Computed values

ZrTiMoPd (F-43m), on the lattice of ZrTiMoCu | HSE | mean density of states in a window of roughly ±0.2 eV centred on EF: 0.344 states/eV per atom | mean Fermi velocity ⟨vF⟩: 4.829 10⁵ m/s
intermetallic Hf₂ZnGa₅ (#65) | r²SCAN | mean density of states in a window of roughly ±0.2 eV centred on EF: 0.400 states/eV per atom
intermetallic NiCoGa₂ (#123) | HISS | mean density of states in a window of roughly ±0.2 eV centred on EF: 0.180 states/eV per atom | mean Fermi velocity ⟨vF⟩: 9.667 10⁵ m/s
intermetallic BaPtZn (#194), uniaxial strain ∥ [112̄0]: -1% | OFR2 | mean density of states in a window of roughly ±0.2 eV centred on EF: 0.437 states/eV per atom
MgTaCu2 (P4/mmm) | DFT-LDA | mean density of states in a window of roughly ±0.2 eV centred on EF: 0.605 states/eV per atom | mean Fermi velocity ⟨vF⟩: 5.646 10⁵ m/s
intermetallic Sr₂AgCd (#38) | rVV10 | mean density of states in a window of roughly ±0.2 eV centred on EF: 0.678 states/eV per atom | mean Fermi velocity ⟨vF⟩: 4.391 10⁵ m/s
Ca₂Cu₃Si (calcium copper silicide) (#166) | DFT-LDA | mean density of states in a window of roughly ±0.2 eV centred on EF: 0.428 states/eV per atom
intermetallic Mg₅Ag₃ (#65) | rev-vdW-DF2 | mean density of states in a window of roughly ±0.2 eV centred on EF: 0.284 states/eV per atom
intermetallic HfNbSn (#139) | GGA-PBEsol | mean density of states in a window of roughly ±0.2 eV centred on EF: 0.514 states/eV per atom | Hill shear modulus: 38.45 GPa | Young's modulus E in the Hill approximation: 105.5 GPa | C11: 152.9 GPa | C12: 139.2 GPa | C13: 102.8 GPa
ordered Ga₀.₅Al₁.₅AsBi (#156) | HSE | mean density of states in a window of roughly ±0.2 eV centred on EF: 0.026 states/eV per atom
Cs₂MnI₅Br (#107) | DFT-LDA | mean density of states in a window of roughly ±0.2 eV centred on EF: 0.249 states/eV per atom | electron spin polarization in an energy window around EF: 27.63 % | largest atomic spin magnetic moment: 3.189 μB
intermetallic TaCo₂Al (#225), uniaxial strain ∥ [110]: -2.25% | WC | mean density of states in a window of roughly ±0.2 eV centred on EF: 0.487 states/eV per atom | mean Fermi velocity ⟨vF⟩: 2.743 10⁵ m/s | electron spin polarization in an energy window around EF: 11.90 % | largest atomic spin magnetic moment: 0.988 μB; vs lab value: unstrained TaCo2Al (Fm-3m): ordered moment 0.75 μB (for Co)